Simulation summary

| crystal | space group | case | theory | remark | result | measured |
|---|---|---|---|---|---|---|
| AuPdSn2 | P-31m | - | rSCAN | doubtful | density of states within about 0.4 eV of the Fermi energy 0.337 states/eV per atom | - |
| NbWV2Si4 | Pmm2 | - | r²SCAN | - | density of states within about 0.2 eV of the Fermi energy 0.516 states/eV per atom | - |
| ordered In0.75Ga0.25Te0.5S0.5 | P3m1 | (0001) in-plane biaxial strain of -0.75% | r2SCAN+D3(BJ) | - | V/N 29.4 Å^3/atom | - |
| ideal beta-cristobalite germania | - | - | HSE06@PBE | - | calculated band gap 4.86 eV | GeO2 (rutile, P42/mnm): band gap 4.68 eV |
| LaAl2Ge2 | P-3m1 | +1.5% biaxial strain in the (0001) plane | GGA-PBE | - | V/N 23.5 Å^3/atom | unstrained LaAl2Ge2 (P-3m1): volume 22.43 Å³/atom (diffraction) |
| TiVWGe6 | P2 | under uniaxial strain of -1.2% in the [010] direction | r²SCAN | - | calculated band gap 0.00 eV | - |
| ZrWSi4 | F222 | - | PET-MAD-S 1.6 (machine-learned potential) | - | V/N 14.7 Å^3/atom | - |
| Ni4SiGe3 | Pmn21 | - | PET-OMat-S (machine-learned potential) | - | G_VRH 54.36 GPa; VRH-averaged elastic modulus E 144.3 GPa; ν (Hill average) 0.328; longitudinal sound velocity v_l (polycrystalline) 5.311 km/s; polycrystalline transverse sound velocity 2.688 km/s; elastic Debye temperature θ_D 379.0 K | - |
| Al3P2As | P3m1 | under uniaxial strain of +0.5% in the [0001] direction | GGA-PBEsol | - | strain-induced change in total energy 0.212 meV per atom; axial stress under uniaxial loading (tensile positive) 0.692 GPa | - |
| L12 TiZn3 | Pm-3m | - | SevenNet-l3i5 (machine-learned potential) | - | G_VRH 36.36 GPa; VRH-averaged elastic modulus E 97.35 GPa; single-crystal elastic constant C11 132.3 GPa; single-crystal elastic constant C12 84.92 GPa; single-crystal elastic constant C44 48.41 GPa; ν (Hill average) 0.339 | - |
| TiMo3N4 | P-6m2 | - | GGA-PBE | - | E_f -0.70 eV per atom | - |
| InSbNi2O6 | R3 | (0001) in-plane biaxial strain of -3% | GGA-PBEsol | - | largest atomic spin magnetic moment 1.348 μ_B; strain-induced change in total energy 18.17 meV per atom; mean biaxial stress (tension positive) -8.712 GPa | unstrained InSbNi2O6 (trigonal corundum-related Ni3TeO6 type, R3): ordered moment 1.89 μB (for Ni, 1.7 K, neutron powder diffraction) |
| NiCu3 | Cmmm | P = 4.5 GPa | r²SCAN | - | density of states within about 0.2 eV of the Fermi energy 0.471 states/eV per atom; Fermi-surface average of v_F 5.890 10⁵ m/s | - |
| rock-salt VC | Fm-3m | -1.6% biaxial strain in the (001) plane | PET-MAD-S 1.6 (machine-learned potential) | - | strain-induced change in total energy 9.678 meV per atom; mean biaxial stress (tension positive) -11.34 GPa | - |
| Zr4Mo5Fe3 | C2/m | under uniaxial strain of +2% in the [010] direction | GGA-PBE | - | density of states within about 0.4 eV of the Fermi energy 0.972 states/eV per atom; spin polarisation of the electronic states near the Fermi level 7.23 %; strain-induced change in total energy 3.369 meV per atom; axial stress under uniaxial loading (tensile positive) 3.134 GPa | - |
| Pb4TeSe3 | Pm-3m | - | optB86b-vdW | without LO-TO splitting | highest-frequency Γ mode without LO–TO splitting 106 cm⁻¹ | - |
| ordered Si0.5Ge0.2Sn0.3 | R3m | (0001) in-plane biaxial strain of -4.5% | GGA-PBEsol | - | lattice strain perpendicular to the (0001) planes 4.408 % | - |
| layered alpha-lithium aluminum oxide | - | under uniaxial strain of +1% in the [0001] direction | PBEsol+D3(BJ) | without LO-TO splitting | highest-frequency Γ mode without LO–TO splitting 729 cm⁻¹ | - |
| ordered Ti0.25Zr0.75O2 | I4/mmm | - | r²SCAN | doubtful | electron effective mass m* 1.88 m_e | - |
| HfVAlC | P-6m2 | ordered, space group P3m1, 0% unlike pairs | MACE-MPA-0 (machine-learned potential) | - | E_f -0.56 eV per atom | - |
| CrP (chromium monophosphide) | P6_3/mmc | wurtzite-type initial configuration | GGA-PBE | doubtful: it includes the strain energy of another functional's geometry | ΔE (vs. Pnma phase) 475.8 meV per atom | - |
| Si2CGe | P3m1 | under uniaxial strain of -0.75% in the [0001] direction | r²SCAN | - | density of states within about 0.4 eV of the Fermi energy 0.129 states/eV per atom; strain-induced change in total energy 0.714 meV per atom; axial stress under uniaxial loading (tensile positive) -2.156 GPa | - |
| rock-salt sodium iodide | - | (110) in-plane biaxial strain of +1.6% | GGA-PBEsol | - | static dielectric constant 7.7 | unstrained NaI (NaCl structure, Fm-3m): static permittivity 7.28 (288 K, at 1 MHz) |
| MgZnSn2O6 | R3 | +0.75% biaxial strain in the (0001) plane | MACE-MPA-0 (machine-learned potential) | - | strain-induced change in total energy 1.346 meV per atom; mean biaxial stress (tension positive) 2.420 GPa | - |
| ScYAl2O6 | P-3m1 | - | GLLB-SC | - | electron effective mass m* 0.47 m_e | - |
| HfTi3O8 | Pm | - | GW (G₀W₀@PBE) | - | calculated minimum direct band gap 5.263 eV | - |
| ordered Cd0.5Zn0.5O | P3m1 | - | r²SCAN | doubtful: it includes the strain energy of another functional's geometry | E_f -1.35 eV per atom | - |
| ordered Au3Ga0.5Al0.5H6 | R-3m | - | GGA-PBEsol | - | V/N 13.2 Å^3/atom | - |
| ScBN2 | P4/mmm | - | GGA-PBEsol | - | single-crystal elastic constant C33 362.1 GPa; single-crystal elastic constant C44 113.6 GPa | - |
| ordered Zr0.25Ti0.75O2 | C222 | under uniaxial strain of +0.5% in the [010] direction | rev-vdW-DF2 | - | calculated band gap 2.21 eV | - |
| FeCo5Pd2 | P3m1 | - | DFT-LDA | - | density of states within about 0.2 eV of the Fermi energy 0.956 states/eV per atom; spin polarisation of the electronic states near the Fermi level -41.44 %; largest atomic spin magnetic moment 2.495 μ_B | - |
| TaMo3S6Te2 | P-6m2 | - | PBE+D3(BJ) | - | V/N 19.1 Å^3/atom | - |